Simulation summary

At the LDA level, ordered Hf0.5Zr0.5 in P-6m2 (+1% biaxial strain in the (0001) plane) (remark: without LO-TO splitting) shows an ω_max(Γ) of 143 cm^-1.
According to WC, RuWO5 in Amm2 has a density of electronic states g(E) within roughly 0.2 eV on either side of the Fermi level of 0.249 states/eV per atom.
According to rVV10, beta-acetonitrile (C2H3N) (at 4 GPa) has a CBM effective mass of 0.96 m_e.
According to HSE06, Ba2SbTaO6 in C2/m has an average volume per atom of 15 Å³ per atom.
At the r²SCAN level, KBi2NbO6 in R3 (remark: doubtful) shows a hole effective mass (harmonic mean over directions) of 2.327 m_e.
At the HSE06 level, TaRuCu3Pt in Cm (Cm order with 42% unlike pairs) shows a calculated band gap of 0.0 eV.
At the MACE-MPA-0 (machine-learned potential) level, GeHfO3 in R3m shows an average volume per atom of 15 Å³ per atom.
At the r2SCAN+rVV10 level, Ni2CuSn in Fm-3m shows a density of electronic states g(E) within roughly 0.2 eV on either side of the Fermi level of 0.513 states/eV per atom and a ⟨vF⟩ of 6.525 10⁵ m/s.
At the PBEsol level, rutile IrO2 (+6.75% shear strain between [110] and [001]) shows a calculated band gap of 0.0 eV. As measured, unstrained IrO2 (rutile, P42/mnm) has a band gap of 0 eV (metallic, no gap).
At the HSE06 level, FePdMg2N in P4/mmm shows a calculated band gap of 0.0 eV.
According to PBEsol, Gd4MnFe3Si4 in I-42m has an average volume per atom of 18 Å³ per atom.
According to CHGNet 0.3.0 (machine-learned potential), Ta4InGa in C2/m (-1% biaxial strain in the (001) plane) has a strain-induced change in total energy of 0.957 meV per atom and a ⟨σ∥⟩ (tension positive) of -0.801 GPa.
At the r²SCAN level, LiMnAu2 in Fm-3m shows a density of electronic states g(E) within roughly 0.2 eV on either side of the Fermi level of 0.379 states/eV per atom, a ⟨vF⟩ of 9.170 10⁵ m/s, a near-EF spin polarization of -27.65 % and a largest on-site spin moment of 4.213 μB.
At the MACE-MPA-0 (machine-learned potential) level, AlGa in R-3m (-0.5% biaxial strain in the (0001) plane) shows a strain-induced change in total energy of 0.232 meV per atom and a ⟨σ∥⟩ (tension positive) of -0.440 GPa.
At the HSE06+D3(BJ) level, C6H6N2O2Te in P-1 (-1% biaxial strain in the (001) plane) shows a calculated band gap of 2.9 eV.
At the LDA level, C5H5Cl3Ti in P21/m (at 1.5 GPa) (remark: doubtful) shows a CBM effective mass of 3.70 m_e.
At the TPSS level, Sn2Si4C3Ge3 in Pmm2 (-2% biaxial strain in the (010) plane) shows a density of electronic states g(E) within roughly 0.4 eV on either side of the Fermi level of 0.073 states/eV per atom.
According to PBEsol, Nb3Ni4 in I4/mmm has a ΔHf of -0.2 eV atom⁻¹.
According to PBEsol, TaZrSe2 in P63/mmc has an average volume per atom of 21 Å³ per atom.
At the rMS-RPBEl level, BaCoZn3 in Pm-3m shows a calculated band gap of 0.0 eV.
At the PBEsol level, YSc2Ga2N5 in R3m (on the lattice of YSc2In2N5) shows a CBM effective mass of 0.45 m_e.
According to LAK, Ba2MgCd4Al3 in P-4m2 (remark: doubtful: it includes the strain energy of another functional's geometry) has a ΔHf of -0.2 eV atom⁻¹.
According to r2SCAN+D3(BJ), 1T-NbTe2 in P-3m1 (-1.6% uniaxial strain along [11-20]) has a cell parameter a of 3.683 angstrom, a lattice parameter c of 6.896 angstrom, a ρ_calc of 7.207 g/cc, an average nearest-neighbor distance of 2.790 angstrom, a shortest Nb–neighbor distance in the first coordination shell of 2.790 angstrom and a d_max from Nb to its first coordination shell of 2.799 angstrom. As measured, NbTe2 (P-3m1) has a = 3.66 Å (nanostructure). As measured, unstrained NbTe2 (C2/m) has a density of 7.6 g/cm³.
According to PBEsol, Sc2In3B2N7 in I4mm has a calculated band gap of 0.0 eV.
At the HSE06 level, Ga2Al2B3As7 in R3m (+3% biaxial strain in the (0001) plane, other dimensions held) shows a calculated band gap of 0.8 eV.
According to LDA, LaYScAlO6 in R3 (-1.5% uniaxial strain along [11-20]) has a strain-induced change in total energy of 2.040 meV per atom and a uniaxial stress (tension positive) of -3.620 GPa.
According to HSE06, Zn3P2O8 in P-1 has a calculated minimum direct band gap of 5.478 eV and a hole effective mass (harmonic mean over directions) of 1.762 m_e.
According to PBEsol, CuGa2PS2 in I-4m2 (+4.5% uniaxial strain along [001]) has a hole effective mass (harmonic mean over directions) of 0.261 m_e.
According to r²SCAN, KNaBeGeCl6 in R3 (-2% biaxial strain in the (0001) plane) has a calculated minimum direct band gap of 4.759 eV.
At the r²SCAN level, Zr3InN in Pm-3m (-3% uniaxial strain along [001]) (remark: doubtful) shows a strain-induced change in total energy of -1.829 meV per atom.
According to r²SCAN, Mg2Cd3S3Se2 in R3m has an average volume per atom of 26 Å³ per atom.
At the r²SCAN level, Hg3Sn2S2Te3 in R3m shows a density of electronic states g(E) within roughly 0.2 eV on either side of the Fermi level of 0.309 states/eV per atom.